At the PBEsol level, Pt2Pd2GeSi (space group Cm) (ε_[010] = +2.4%, uniaxial) shows a volume of 16 Å^3/atom.
According to PBE, Ta3VO10 (space group Cm) has a calculated bandgap of 1.0 eV.
According to GLLB-SC, ZrTiO4 (space group Pmmm) (remark: doubtful) has a me* of 1.40 m_e.
Experiment gives unstrained BiCrO3 (C2/c) a band gap of 2.7 eV (approximate value). At the PBE level, BiCrO3 (space group R32) (ε_[0001] = -1%, uniaxial) shows a calculated bandgap of 0.4 eV.
As measured, Te (P3221) has a bulk modulus of 23 GPa (298 K, isothermal). According to PBE, trigonal Te has a B0 of 23 GPa.
At the PBEsol level, VWN2 (space group Pmm2) shows a min. optical phonon freq. at Γ (imag. as negative) of 218.0 cm^-1.
At the PET-MAD-S 1.6 (machine-learned potential) level, PdCoOS (space group R3m) ((11-20)-plane biaxial strain: +1%) shows a strain energy of 2.833 meV per atom and an average of the two in-plane principal stresses (tension taken as positive) of 3.523 GPa.
At the WC level, B2 NiAl (space group Pm-3m) ((110)-plane biaxial strain: -1.6%) shows a N(E) within ~0.2 eV of EF of 0.404 states/eV per atom and a Fermi-surface average of vF of 7.422 10⁵ m/s.
According to MACE-MPA-0 (machine-learned potential), MoAg (space group Cmmm) (ε_[100] = +2.4%, uniaxial) (remark: without LO-TO splitting) has a top zone-centre optical mode of 175 cm^-1.
According to PBE, WCr2Si6 (space group C222) (+1% biaxial strain in the (001) plane) has a calculated smallest valence-to-conduction band gap at the same k-point of 0.378 eV.
According to PBEsol, MnFePd6 (space group Fm-3m) has a volume of 14 Å^3/atom.
According to LDA, In4PBi3 (space group Amm2) (ε_[010] = +0.5%, uniaxial) has a largest P–ligand distance in the first coordination shell of 2.952 Å and an average lateral strain of -0.246 %.
At the LAK level, CdZnSe2 (space group P3m1) (remark: doubtful: it includes the strain energy of another functional's geometry) shows a ΔHf of -0.8 eV per atom.
At the LDA level, ZnSiN2 (space group P-6m2) shows a N(E) within ~0.2 eV of EF of 0.272 states/eV per atom and a Fermi-surface average of vF of 5.269 10⁵ m/s.
At the revPBE level, ZrPbSi2O8 (space group Pmmm) (remark: doubtful: it includes the strain energy of another functional's geometry) shows a ΔHf of -1.8 eV per atom.
As measured, HfO2 (PbCl2 type, Pnma) has a bulk modulus of 340 GPa. According to MACE-MPA-0+D3(BJ) (machine-learned potential), cubic HfO2 (space group Fm-3m) has a B0 of 259 GPa.
According to PBEsol, Co8SiGe3 (space group Imm2) (at 8 GPa) has a volume of 11 Å^3/atom.
At the r2SCAN+D3(BJ) level, HfZr2S6 (space group P-3m1) shows a lattice parameter a of 3.653 Å, a c-axis length of 17.54 Å, a ρ_calc of 4.533 g/cm3, an average nearest-neighbour interatomic distance of 2.553 Å, a shortest S–X distance (X in the first shell) of 2.541 Å and a largest S–ligand distance in the first coordination shell of 2.559 Å.
At the MACE-MPA-0 (machine-learned potential) level, MgHgH3F (space group Amm2) (P = 8 GPa) shows a volume of 11 Å^3/atom.
According to PBEsol, Nb6InGa (space group Pm-3) has a N(E) within ~0.2 eV of EF of 1.432 states/eV per atom.
At the PBEsol level, α-PbO2-type SnO2 (remark: doubtful: it includes the strain energy of another functional's geometry) shows a total energy with respect to the rutile-type structure of 14.34 meV per atom.
At the HSE06 level, a two-dimensional (2D) nanosheet of Bi3ScSe3Te3 shows a calculated bandgap of 1.2 eV.
According to PBE, Ti2SiGe (space group Pmmm) (+1.5% biaxial strain in the (001) plane, other dimensions held) (remark: doubtful) has a strain energy of 6.848 meV per atom.
Experimentally, unstrained InPS4 (I-4) has a volume of 23.87 Å³/atom (diffraction). According to MACE-MPA-0 (machine-learned potential), InPS4 (space group I-4) ((100)-plane biaxial strain: -0.75%) has a volume of 25 Å^3/atom.
At the PBEsol level, Hg2SeTe (space group P-4m2) (remark: doubtful) shows an elastic tensor component C44 of 18.17 GPa, a Poisson's ratio (Hill) of 0.376, a longitudinal acoustic velocity (polycrystalline average) of 2.813 km/s, a vt (polycrystal) of 1.253 km/s and a θD^el of 132.9 K.
At the PBE level, a two-dimensional (2D) nanosheet of SnS (same cell size and shape as PbS) shows a VBM depth below vacuum of 4.7 eV.
According to PBEsol, InGaAsBi (space group R3m) has a G_VRH of 22.04 GPa, a Hill Young's modulus EH of 57.29 GPa, an elastic tensor component C11 of 81.20 GPa, an elastic tensor component C12 of 34.48 GPa, an elastic tensor component C13 of 27.71 GPa and an elastic tensor component C33 of 87.04 GPa.
At the optB88-vdW level, Mn2Sb2O5 (space group P-3m1) (P = 4.5 GPa) (remark: doubtful: the average over energy may be far from the value at the Fermi level itself, and can even change the other way) shows a N(E) within ~0.2 eV of EF of 0.116 states/eV per atom and a spin polarization around the Fermi energy of 65.60 %.
Experiment gives unstrained NaMnSb (Cu2Sb type, P4/nmm) a = 4.478, c = 7.557 Å and a density of 4.39 g/cm³ (measured density). According to PBEsol, NaMnSb (space group P4/nmm) (ε_[110] = -1%, uniaxial) has a lattice parameter a of 4.297 Å, a c-axis length of 7.432 Å, a ρ_calc of 4.833 g/cm3, an average nearest-neighbour interatomic distance of 2.847 Å, a shortest Sb–X distance (X in the first shell) of 2.683 Å and a largest Sb–ligand distance in the first coordination shell of 2.683 Å.
At the PBE level, Cs3La3Si2I4 (space group Cc) ((001)-plane biaxial strain: -0.5%) shows a volume of 46 Å^3/atom.
At the HSE06@PBE level, CsRbGa2BrCl5 (space group Imm2) shows a calculated bandgap of 1.9 eV.
In the lab, PbO (α, P4/nmm) shows a band gap of 1.96 eV (direct). According to PBE+D3(BJ), PbO (space group P6_3/mmc) has a calculated bandgap of 0.0 eV.